Simulation summary

formula, space group, expt., method, result
cubic Ag3F6Ni, Fm-3m, -, PBE+U, magnetic moment 0.10 μB per atom
tetragonal MnN (manganese mononitride), I4/mmm, "MnN (theta-MnN, tetragonally distorted NaCl type, I4/mmm): ordered moment 3.3 μB (for Mn, 300 K, neutron powder diffraction)", PBEsol, density of states within about 0.4 eV of the Fermi level 0.522 states/eV per atom; largest spin moment on one atom 2.917 μB